Calculated properties

TiV2CN2 [P-6m2] / DFT (PBEsol) / bulk modulus B 303 GPa
δ-hafnium mononitride, -0.8% uniaxial strain along [110] / DFT (PBEsol) / V/N 11 Å³/atom [experiment: unstrained HfN (Fm-3m): volume = 11.53 Å³/atom (diffraction)]